Computed values

| Formula | Symmetry | System | Functional | Volume [Å³/atom] | observed |
|---|---|---|---|---|---|
| Rh4Zr4Zn3Mg | No. 107 | [001] axis strained uniaxially by -0.8% | HSE | 16.6 | - |
| Zn3AgMg2 | No. 166 | - | PET-MAD-S 1.6 (machine-learned potential) | 16.6 | - |
| In3Ga3NPSb4 | Pmm2 | - | LDA | 25.9 | - |
| In2Ba6ON | No. 225 | - | r²SCAN | 34.1 | - |
| TiN (titanium nitride) | - | (111) biaxial strain, ε = +1.2% | HSE | 9.5 | unstrained TiN (Fm-3m): volume 9.51 Å³/atom (diffraction) |
| Zn2AgCuRb2Se4 | No. 12 | - | r2SCAN+D3(BJ)-ATM | 26.2 | - |
| Au2In | I4/mmm | - | PET-OMAD-S (machine-learned potential) | 18.7 | - |
| TlLi2AsI6 | No. 148 | - | HSE | 38.3 | - |
| ZnPtHfMg | No. 216 | at p = 15 GPa | PBEsol+SOC | 15.1 | - |
| MgScB4 | Pmma | 2 + 2 superlattice | r²SCAN | 9.8 | - |
| CdCa2Te3 | No. 164 | - | r2SCAN+D4 | 30.7 | - |
| hexagonal perovskite barium nickelate | - | - | PBEsol+U | 12.9 | volume 13.20 Å³/atom (diffraction) |